Within LDA, SnO₂ (tin(IV) oxide) in #152 (remark: doubtful: the cell may not be fully relaxed) is found to have an atomic volume of 14 Å3/atom. Experimentally, SnO2 (P42/mnm) has a volume of 11.92 Å³/atom (diffraction).